Computed values

| Formula | Symmetry | Case | lab value | Theory | Remark | Result |
|---|---|---|---|---|---|---|
| ordered MnSi0.5Ge0.5 | P2_1 | - | - | AM05 | - | mean density of states in a window of roughly ±0.2 eV centred on EF 0.852 states/eV per atom; DOS spin polarization near EF 8.14 %; highest spin moment of any atom 1.853 Bohr magnetons |
| HfZr2S2Te4 | Cm | - | - | r2SCAN+D3(BJ) | - | mean density of states in a window of roughly ±0.2 eV centred on EF 0.140 states/eV per atom |
| intermetallic Sc4Ag2CuAl | R-3m | - | - | vdW-DF3-opt2 | - | mean density of states in a window of roughly ±0.2 eV centred on EF 0.867 states/eV per atom |
| TiMo2Si3Ge3 | C2 | uniaxial ε_[010] = +2.4%, ε⊥ = 0 | - | mBEEF | - | mean density of states in a window of roughly ±0.2 eV centred on EF 0.354 states/eV per atom |
| SrCd6As2 (strontium cadmium arsenide) | P4/mmm | at a pressure of 3 GPa | - | rSCAN | doubtful | mean density of states in a window of roughly ±0.2 eV centred on EF 0.373 states/eV per atom |
| In2Al3NSb4 | R3m | same cell size and shape as In2Ga3NSb4 | - | SOGGA | - | mean density of states in a window of roughly ±0.2 eV centred on EF 0.208 states/eV per atom |
| InAl3N2P2 | Cmm2 | - | - | HSEsol | - | mean density of states in a window of roughly ±0.2 eV centred on EF 0.047 states/eV per atom |
| intermetallic NbPtCo2 | Amm2 | - | - | DFT-r2SCAN | - | mean density of states in a window of roughly ±0.2 eV centred on EF 0.483 states/eV per atom; DOS spin polarization near EF -5.55 %; highest spin moment of any atom 1.369 Bohr magnetons |
| luzonite Cu3AsS4 | - | +1.2% (100) biaxial strain | - | DFT-r2SCAN | - | mean density of states in a window of roughly ±0.2 eV centred on EF 0.071 states/eV per atom; energy relative to the unstrained structure 1.437 meV/atom; average of the two in-plane principal stresses (tension taken as positive) 1.144 GPa |
| Al5N2P2As | I-4m2 | same cell size and shape as Al5N2P2Sb | - | DFT-PBEsol | - | mean density of states in a window of roughly ±0.2 eV centred on EF 0.114 states/eV per atom |
| BiO2 | I41/amd | - | - | DFT (LDA) | - | mean density of states in a window of roughly ±0.2 eV centred on EF 0.258 states/eV per atom; isotropic shear modulus μ (Hill approximation) 15.68 GPa; polycrystalline Young's modulus (Hill) 45.01 GPa; Hill-averaged Poisson ratio 0.435 |
| intermetallic ZrIr2Co | P4/mmm | - | - | DFT-r2SCAN | - | mean density of states in a window of roughly ±0.2 eV centred on EF 0.796 states/eV per atom; average band velocity magnitude at EF 4.203 10⁵ m/s |
| MnP-type tungsten phosphide | Pnma | - | - | DFT (LDA) | - | mean density of states in a window of roughly ±0.2 eV centred on EF 0.411 states/eV per atom |
| Ta2Ni7 | C2/m | - | - | LAK | - | mean density of states in a window of roughly ±0.2 eV centred on EF 0.666 states/eV per atom |
| D019 Fe3Ga | P63/mmc | -3% biaxial strain in the (0001) plane | unstrained Fe3Ga (Fm-3m): ordered moment 1.7 μB (for Fe) | PBEsol+SOC | - | mean density of states in a window of roughly ±0.2 eV centred on EF 0.897 states/eV per atom; highest spin moment of any atom 1.983 Bohr magnetons; largest magnitude of the atomic orbital moment μL 0.049 Bohr magnetons |
| Sc2O (scandium oxide) | P6_3mc | - | - | SCAN | - | mean density of states in a window of roughly ±0.2 eV centred on EF 0.894 states/eV per atom |